Computed values

Within r2SCAN, hcp titanium (+4.5% shear strain between [0001] and [11-20]) (remark: doubtful: the average over energy may be far from the value at the Fermi level itself, and can even change the other way) is found to have an electronic density of states near the Fermi level (within about 0.2 eV) of 0.967 states/eV per atom.

Within SevenNet-0 (machine-learned potential), Cu2AlBS4 (#39) is found to have a K_0 of 87 GPa.

TiMoPt4Ag2 (#115) was studied in LDA, where its electronic density of states near the Fermi level (within about 0.2 eV) equals 1.209 states/eV per atom, its spin polarization near E_F equals 19.28 % and its highest spin moment of any atom equals 1.476 μB.

Within PBEsol, Pd3AuIn5Sn3 (#8) is found to have a ΔE_f of -0.39 eV/atom.

Within SevenNet-l3i5 (machine-learned potential), CaBi2TiO6 (#146) is found to have a K_0 of 78 GPa.

Within BEEF-vdW, CoAgSb6 (R-3) is found to have a calculated bandgap of 0.00 eV.

Within SevenNet-l3i5 (machine-learned potential), V3W3Sb2 (#155) is found to have a K_0 of 211 GPa.

Within HSE06, Cd3Hg2S3Te2 (#119) (+2.4% uniaxial strain along [001], other dimensions held) is found to have a calculated bandgap of 0.62 eV.

gold(III) chloride (#14) (+1% biaxial strain in the (001) plane, other dimensions held) was studied in HSE06+D3, where its nearest-neighbor distance averaged over all atoms equals 2.268 Å, its shortest center-to-vertex distance in the Au coordination polyhedron equals 2.241 Å and its longest center-to-vertex distance in the Au coordination polyhedron equals 2.346 Å.

Within r2SCAN, Lu2ScAlO6 (#12) (-3% uniaxial strain along [010]) is found to have a lowest optical phonon frequency at Γ (imaginary shown as negative) of -54.86 cm^-1, a relative permittivity ε_r (electronic contribution, averaged over directions) of 4.168 and an isotropically averaged refractive index n(λ → ∞) of 2.042.

Ga5P3Se3 (#25) was studied in PBEsol, where its mean atomic volume equals 22.0 Å³/atom.

U2OsC2 (#139) (+3.6% biaxial strain in the (001) plane, other dimensions held) was studied in PBEsol, where its nearest-neighbor distance averaged over all atoms equals 2.169 Å, its shortest center-to-vertex distance in the C coordination polyhedron equals 2.103 Å and its longest center-to-vertex distance in the C coordination polyhedron equals 2.518 Å.

Within r2SCAN, gahnite (zinc aluminate) (+0.5% uniaxial strain along [110]) is found to have a mean atomic volume of 9.4 Å³/atom. In experiments on unstrained ZnAl2O4 (Fd-3m), the volume is 9.46 Å³/atom (diffraction).

Ba4BiO6 (R-3c) was studied in HSE06, where its calculated bandgap equals 0.00 eV.

Within PET-MAD-S 1.6 (machine-learned potential), Ta3W (Immm) (+3.6% shear strain between [100] and [010]) is found to have a strain energy of 3.937 meV/atom and a shear stress of 2.063 GPa.

MnFe6Ge6 (P6/mmm) (+1% uniaxial strain along [11-20]) was studied in SevenNet-l3i5 (machine-learned potential), where its strain energy equals 0.644 meV/atom and its uniaxial tensile stress (negative in compression) equals 1.505 GPa.

Within PBEsol, Heusler TaCo2Al (+0.5% biaxial strain in the (001) plane) is found to have a mean atomic volume of 12.9 Å³/atom.

Within PET-OMat-S (machine-learned potential), Ru2Co2Cu (#107) is found to have a ΔE_f of 0.21 eV/atom.

Within r2SCAN+D3(BJ), TaMo2S3Se3 (#8) is found to have a mean atomic volume of 19.6 Å³/atom.

CsMnSb (#129) was studied in SevenNet-l3i5 (machine-learned potential), where its mean atomic volume equals 37.8 Å³/atom.

Cu2ZnGeTe3Se (#38) (Cm order with 42% unlike pairs) was studied in SevenNet-l3i5 (machine-learned potential), where its K_0 equals 51 GPa.

LaNiAl (#12) was studied in SOGGA (remark: doubtful: it includes the strain energy of another functional's geometry), where its ΔE_f equals -0.48 eV/atom.

V4Mn (#166) was studied in LDA, where its electronic density of states near the Fermi level (within about 0.2 eV) equals 1.038 states/eV per atom.

Within PBEsol, MnFe4Co3 (#25) (remark: doubtful) is found to have a ΔE_f of 0.03 eV/atom.